1. rhombohedral F3NO4Sn3 (space group R3): r²SCAN calculated energy band gap 1.77 eV
2. Y2NiO4 (space group I4/mmm), on the lattice of La2NiO4: HISS calculated energy band gap 3.65 eV
3. PbCd3SeTe3 (space group Pmm2), -0.5% biaxial strain in the (001) plane: WC calculated energy band gap 0.98 eV
4. rhombohedral AsO6PSc2 (space group R3m): DD-RSH-CAM calculated energy band gap 6.29 eV
5. Na2VS2F (space group C2/m), at 16 GPa: GGA-PBEsol calculated energy band gap 0.00 eV
6. Co6CuAg (space group Pmm2), at 10 GPa: HSE calculated energy band gap 0.00 eV
7. triclinic Ag2CaSSe3Ti (space group P1): HSE calculated energy band gap 1.28 eV
8. paramontroseite O2V (space group Pnma), -1% uniaxial strain parallel to [001]: LDA calculated energy band gap 0.00 eV; vs experiment: unstrained O2V (monoclinic M1, P21/c): band gap = 0.7 eV (approximate, insulating phase below 68 C)
9. trigonal Mo4Ta2W3 (space group P-3m1): HSE calculated energy band gap 0.00 eV
10. tetragonal AlMn (space group P4/mmm), -1.5% uniaxial strain parallel to [110]: WC calculated energy band gap 0.00 eV
11. monoclinic C16H6Cl2N4 (space group P21/c), under 1.5 GPa pressure: DSH calculated energy band gap 2.99 eV
12. Cu2MgSiSSe3 (space group Cm): LDA calculated energy band gap 0.89 eV
13. triclinic B2GaInSb4 (space group P1): r²SCAN calculated energy band gap 0.00 eV
14. cubic Cl3KNi (space group Pm-3m): GGA-PBEsol (remark: not the ground state; doubtful) calculated energy band gap 0.00 eV
15. monoclinic HfSe2Te2Zr (space group P2/m): HSE calculated energy band gap 0.00 eV
16. η-Cu2In: MS-B86bl calculated energy band gap 0.00 eV
17. triclinic C18H10Cl2 (space group P-1): rev-vdW-DF2 calculated energy band gap 1.19 eV
18. hexagonal In2La (space group P6/mmm): HSE calculated energy band gap 0.00 eV
19. tetradymite-type Sb2SeTe2 (space group R-3m), -1% biaxial strain in the (11-20) plane: HSE06+D3(BJ) calculated energy band gap 0.21 eV; vs experiment: unstrained Sb2SeTe2 (R-3m): band gap = 0.34 eV (296 K, optical transmission)
20. monoclinic CsF4P (space group C2): LDA calculated energy band gap 4.31 eV
21. tetragonal Au2Cd2La (space group I4/mmm), in the LaAu2Zn2 lattice: HSE calculated energy band gap 0.00 eV
22. Pb4GeSe2Te3 (space group I4mm), on the lattice of Pb4SnSe2Te3: r²SCAN+rVV10 calculated energy band gap 0.90 eV
23. tetragonal AuLa3N3 (space group P4/mmm), uniaxial [100] strain of +2.25%, laterally clamped: HSE03+SOC calculated energy band gap 0.00 eV
24. orthorhombic Bi2O8TaY (space group Immm): HSE calculated energy band gap 0.16 eV
25. TaCo2 (space group Fd-3m), +1.5% biaxial strain in the (001) plane, other dimensions held: HSE calculated energy band gap 0.00 eV
26. PdSiSe3 (space group C2/m), +1% uniaxial strain along [100]: GW (G0W0 from r²SCAN) calculated energy band gap 2.04 eV
27. triclinic C2H6N10S2 (space group P-1), under 4.5 GPa pressure: LDA calculated energy band gap 1.81 eV
28. B-O5Ta2: GW (G0W0 from r²SCAN) calculated energy band gap 4.71 eV; vs experiment: O5Ta2 (phase not stated): band gap = 4.2 eV (300 K)
29. C10H10Br2N2 (space group P-1), at 2 GPa: HSE06+D3(BJ) calculated energy band gap 2.13 eV
30. hexagonal KO2Y (space group P63/mmc): HSE calculated energy band gap 5.76 eV
31. monoclinic CaNiO3Pt3S5 (space group Cm): HISS (remark: not the ground state) calculated energy band gap 1.94 eV
32. orthorhombic N4Ru3Zr (space group Cmmm), under 12 GPa pressure: optB86b-vdW calculated energy band gap 0.00 eV